Simulation summary

Compound  Space group  Case  observed  Method  Remark  Result
K2LiScI2Br4  I4/m  +0.75% biaxial strain in the (110) plane  -  DFT (r2SCAN)  -  computed minimum direct band gap 3.240 eV
NaSnH  P21/m  -  -  AM05  without LO-TO splitting  highest Γ-point phonon frequency 1374 cm^-1
Ag5BrI4  I4/mmm  +2% biaxial strain in the (110) plane  -  r2SCAN+D4  -  E<sub>strain</sub> 4.021 meV per atom; avg. in-plane stress (+ = tension) 1.102 GPa
Pt<sub>2</sub>CuLi  Pmmm, orthorhombic  -  -  HISS+SOC  -  volume per atom 14 Å³/atom
C  Fd-3m, cubic  uniaxial strain ε = +1.2% along [111]  unstrained C (Fd-3m): electronic permittivity 5.7; unstrained C (diamond, Fd-3m): refractive index 2.417 (white light); unstrained C (graphite, P63/mmc): size of the birefringence 0.5 (single crystal)  r2SCAN+D4  -  lowest zone-center optical phonon frequency (negative if imaginary) 1293 cm^-1; mean high-frequency relative permittivity 5.793; polarization-averaged long-wavelength refractive index 2.407; birefringence (n<sub>e</sub> − n<sub>o</sub>) 0.034
CaScCu<sub>2</sub>Ge<sub>2</sub>  P-3m1, trigonal  -  -  SevenNet-0 (machine-learned potential)  without LO-TO splitting  highest Γ-point phonon frequency 191 cm^-1
In<sub>2</sub>Ga<sub>2</sub>P<sub>3</sub>Bi  Cmm2, orthorhombic  -  -  DFT (LDA)  -  volume per atom 25 Å³/atom
CaSnO<sub>2</sub>  Pmmn, orthorhombic  -  -  r2SCAN+D3(BJ)  -  computed minimum direct band gap 0.885 eV